Computed values

We ran PW91 on Cu (+3% uniaxial strain along [111]) and found that its DOS at E_F is 0.296 states/eV per atom, its average v_F is 11.21 10⁵ m/s, its strain energy E_s is 6.093 meV/atom and its uniaxial stress (tension positive) is 5.718 GPa.
When Cu4Zr3Ge2 (P-62m) (-1% uniaxial strain along [1-100]) is calculated with GGA-PBEsol, the density of states within about 0.2 eV of the Fermi energy is 0.353 states/eV per atom, the strain energy E_s is 0.862 meV/atom and the uniaxial stress (tension positive) is -1.706 GPa.
We ran PBE+D3(BJ) on ordered W0.25Mo0.75S2 (Imm2) (-1% biaxial strain in the (010) plane) and found that its computed smallest valence-to-conduction band gap at the same k-point is 1.433 eV.
We ran DFT-LDA on Sn2Ni2ZrHf (R3m) and found that its unit-cell parameter a is 4.236 Å, its lattice parameter c is 20.75 Å, its mass per unit volume is 9.649 g/cm³, its mean nearest-neighbour (NN) spacing is 2.586 Å, its minimum distance from Ni to its nearest neighbors is 2.578 Å and its longest Ni bond length in the first coordination shell is 2.611 Å.
When Ni2Pt2GeSi3 (Pm) is calculated with rSCAN, the density of states within about 0.2 eV of the Fermi energy is 0.234 states/eV per atom.
When sinoite (Si2N2O) is calculated with GGA-PBE, the low-frequency dielectric constant is 6.2. As measured, it has a static permittivity of 6.17 (dielectric measurement at 1 MHz).
We ran GGA-PBE on GaScO3 (R3c) (-2% uniaxial strain along [0001]) and found that its computed smallest valence-to-conduction band gap at the same k-point is 4.056 eV.
When GaAl2P2As (Cm) is calculated with GFN1-xTB (tight binding), the wavenumber of the lowest-lying optical phonon at the Brillouin zone centre (negative if imaginary) is 64.75 cm-1.
When Sn3S5Se (P3m1) is calculated with PBE+D3(BJ), the wavenumber of the lowest-lying optical phonon at the Brillouin zone centre (negative if imaginary) is 24.09 cm-1.
We ran CHGNet 0.3.0 (machine-learned potential) on HgPbSe2 (P-4m2) (remark: doubtful: it relaxed to a cell whose proportions differ from the given one's by over 8%) and found that its volume is 34.2 Å3/atom.
When ordered GaSe0.75S0.25 (P3m1) is calculated with PBEsol+D3(BJ) (remark: without LO-TO splitting), the ω_max(Γ) is 342 cm-1. As measured, GaSe0.75S0.25 (alloy, P-6m2) has a highest zone-centre phonon of 324.9 cm⁻¹ (300 K, Raman scattering).
We ran r²SCAN on Cu2Te (Imm2) and found that its computed band-gap energy is 0.00 eV. When Cu2Te (phase not stated) is measured, the optical gap is 1.08 eV.
We ran GGA-PBE on CrSi2 (P6_422) (at 3 GPa) and found that its volume is 11.7 Å3/atom. As measured, CrSi2 (P6422) at ambient pressure has a volume of 12.02 Å³/atom (diffraction).
When ZrBaS3 (P3m1) is calculated with HSE06@PBE, the computed smallest valence-to-conduction band gap at the same k-point is 2.538 eV. When ZrBaS3 (Pnma) is measured, the band gap is 1.92 eV (single crystal, 295 K, band-to-band photoluminescence).
When Nb2CN (R-3m) (+2.4% biaxial strain in the (0001) plane) is calculated with DFT-LDA, the lattice strain perpendicular to the (0001) planes is -2.244 %.
When W3GeSi5 (Cm) is calculated with GGA-PBEsol, the unit-cell parameter a is 8.511 Å, the unit cell dimension b is 3.221 Å, the lattice parameter c is 9.670 Å, the mass per unit volume is 10.35 g/cm³, the mean nearest-neighbour (NN) spacing is 2.601 Å and the β angle of the conventional unit cell is 112.2 deg.
We ran GGA-PBEsol on Zn2Co3O8 (P6_3mc) (-1% biaxial strain in the (0001) plane) and found that its volume is 9.6 Å3/atom.
We ran DFT-LDA on AgCrSe2 (R3m) (spins alternating (10-11) planes) and found that its magnetic moment per atom is 0.00 μB/atom. In experiments on AgCrSe2 (hexagonal delafossite-type, polar R3m), the saturation moment per atom is 0.7 μB (single crystal, in a saturating field, pulsed-field magnetization).
We ran GGA-PBE on Li2GaAlO4 (C2221) (+2% biaxial strain in the (001) plane, other dimensions held) and found that its computed smallest valence-to-conduction band gap at the same k-point is 3.669 eV.
When BiBr3 (P6_322) (-4.5% biaxial strain in the (0001) plane) is calculated with r2SCAN+D3(BJ), the computed smallest valence-to-conduction band gap at the same k-point is 2.440 eV.
We ran GGA-PBEsol on Ca2RbCsCl6 (P4/mmm) and found that its formation energy is -2.33 eV atom⁻¹.
We ran GGA-PBEsol on AlBNSb (Cm) and found that its computed band-gap energy is 0.00 eV.
We ran GGA-PBE on MgCdSTe (P3m1) (+2% biaxial strain in the (0001) plane) and found that its wavenumber of the lowest-lying optical phonon at the Brillouin zone centre (negative if imaginary) is 41.29 cm-1.
We ran PET-OMat-S (machine-learned potential) on PbMn6Ge (P4/mmm) (remark: not the ground state) and found that its shear modulus (VRH average) is 60.69 GPa, its modulus of elasticity (Hill average) is 150.9 GPa, its c11 is 198.9 GPa, its c12 is 7.65 GPa, its c13 is 81.50 GPa and its c33 is 143.3 GPa.